Simulation summary

- AlVNb (Imma): DFT (r2SCAN) lattice constant a 4.913 Å, lattice constant b 5.154 Å, lattice constant c 7.375 Å, density 6.076 g/cm³, mean distance to the nearest neighbour 2.650 Å, mean distance from Nb to its 16 nearest neighbours 3.020 Å
- Ba3Se2Te (P-3m1), in the Pb3Se2Te lattice: B3LYP+SOC calculated smallest direct gap 2.299 eV
- Sn8PtCu (C222): N12 volume 23.3 Å³/atom
- hexagonal gallium(III) sulfide, +2% equibiaxial strain in (0001): MACE-MPA-0 (machine-learned potential) energy relative to the unstrained cell 3.350 meV/atom, mean in-plane stress, positive in tension 1.078 GPa
- CuAuCdGeS3Te (P1), at 4 GPa: hybrid DFT (HSE06) lowest optical phonon at the zone centre (negative if imaginary) 25.95 cm⁻¹
- Zn3Ni2Zr (P6/mmm): DFT (LDA) volume 13.4 Å³/atom
- CrW2S4Se2 (P3m1): rVV10 volume 19.4 Å³/atom
- β-platinum dioxide (Pnnm), -4.5% [001] uniaxial strain: hybrid DFT (HSE06) calculated band gap 2.00 eV [observed: PtO2 (P-3m1): band gap = 1.3 eV (film, optical)]
- ScZrN2 (P4/mmm): hybrid DFT (HSE06) calculated band gap 0.00 eV
- AuRu2Y3 (P4/mmm): DFT (PBEsol) calculated band gap 0.00 eV
- MgSc2Zr (P4/mmm): vdW-DF3-opt2 lowest optical phonon at the zone centre (negative if imaginary) 138.5 cm⁻¹
- ScLu3S8 (P1): vdW-DF2 electron effective mass 0.60 m_e
- CdZn4S5 (I-4m2): DFT (PBEsol) elastic Debye temperature 319.5 K
- lithium hexafluoroarsenate (Fm-3m), in the LiPF6 lattice: DD-PBE0 calculated smallest direct gap 13.06 eV
- RbPN2 (Fd-3m): MACE-MPA-0 (machine-learned potential) longitudinal speed of sound in a polycrystal 8.266 km/s, transverse speed of sound in a polycrystal 4.893 km/s, elastic Debye temperature 675.5 K
- NaBrF2 (P63/mmc): PET-MAD-S 1.6 (machine-learned potential) volume 18.2 Å³/atom
- Zn2TiGeO6 (R3): hybrid DFT (HSE06) density 5.871 g/cm³, mean distance to the nearest neighbour 1.893 Å, lattice constant a 5.043 Å, lattice constant c 13.38 Å, mean distance from Ti to its 3 nearest neighbours 1.882 Å, mean distance from Ge to its 3 nearest neighbours 1.852 Å
- IGZO (R3m), +2% [0001] uniaxial strain: DFT (r2SCAN) calculated band gap 1.69 eV [observed: unstrained InGaZnO4 (R-3m): band gap = 3.27 eV (powder, optical gap)]
- silver indium telluride (I-42d): PET-OMAD-S (machine-learned potential) volume 33.2 Å³/atom [observed: volume = 33.02 Å³/atom (diffraction)]
- AlMo3CN (P-3m1), in the Ti3AlCN lattice: HISS density of states within about 0.4 eV of the Fermi level 0.564 states/eV per atom
- Zn2SiGeSe6 (R3), +1.5% [0001] uniaxial strain: rVV10 energy relative to the unstrained cell 0.550 meV/atom, uniaxial stress, positive in tension 0.499 GPa
- Nb3TaC2As2 (P3m1), in the TaNb3C2P2 lattice: DFT (r2SCAN) mean distance to the nearest neighbour 2.301 Å, mean distance from the As site to its 6 nearest neighbours 2.612 Å
- BeZn2Se2Te (P3m1): DFT (r2SCAN) formation energy -0.73 eV/atom
- ZnIrBa2N (P4/mmm), +2% [110] uniaxial strain: AM05 density of states within about 0.2 eV of the Fermi level 0.453 states/eV per atom, energy relative to the unstrained cell 0.815 meV/atom, uniaxial stress, positive in tension 0.549 GPa
- inverse Heusler Fe2CoSi (F-43m): PET-OMat-S (machine-learned potential) lowest optical phonon at the zone centre (negative if imaginary) 256.4 cm⁻¹
- In2ScAlN4 (R-3m): DFT (r2SCAN) (remark: doubtful: two programs disagree under PBEsol) electron effective mass 0.56 m_e
- Cu3Ni (Pm-3m), in the NiPt3 lattice: DFT (LDA) magnetic moment 0.00 μB/atom
- BiK2CsF6 (R3): r2SCAN+D3(BJ) mean electronic relative permittivity 2.157, long-wavelength refractive index (mean over directions) 1.469, birefringence (extraordinary less ordinary index) -0.021
- Ti2YN3 (I4/mmm), external pressure of 1.5 GPa: DFT (LDA) volume 10.7 Å³/atom
- Zn2Co3Ta (P4/mmm): DFT (r2SCAN) density of states within about 0.2 eV of the Fermi level 0.741 states/eV per atom, spin polarisation near the Fermi level -18.95 %, largest spin moment on one atom 1.678 μB
- SnNbAsO6 (P312): HISS calculated smallest direct gap 3.164 eV, hole mass (harmonic mean over directions) 1.706 m_e
- Ag3Zr6TiHf2 (Cmmm): DFT (r2SCAN) longest distance from Ti to its first shell of neighbours 3.129 Å